DFT results

LDA predicts that wurtzite magnesium telluride (ε_[11-20] = -2%, uniaxial) has a cell volume per atom of 32.3 Å³/atom. Experiment gives unstrained MgTe (P63mc) a volume of 33.00 Å³/atom (diffraction).
WC predicts that zinc-blende cadmium sulphide (biaxial ε∥ = +1%, (110) plane) has a cell volume per atom of 24.9 Å³/atom. When unstrained CdS (F-43m) is measured, the volume is 24.81 Å³/atom (diffraction).
r2SCAN gives Ca3ZnO4 [Cmmm] (-1.6% uniaxial strain along [001]) a cell volume per atom of 12.7 Å³/atom.
r2SCAN+rVV10 gives AlGaSnY [Pmmm] a cell volume per atom of 21.2 Å³/atom.
MACE-MPA-0 (machine-learned potential) gives HfCoGe [P4/nmm] a cell volume per atom of 15.6 Å³/atom.
r2SCAN+rVV10 predicts that CuNiSb2Sr2 [P-6m2] (biaxial ε∥ = +1.2%, (0001) plane) has a cell volume per atom of 25.7 Å³/atom.
r2SCAN predicts that AsIn3P2 [C222] has a cell volume per atom of 26.6 Å³/atom.
PBEsol predicts that KMg2Cd2Bi3 [R-3m] has a cell volume per atom of 31.8 Å³/atom.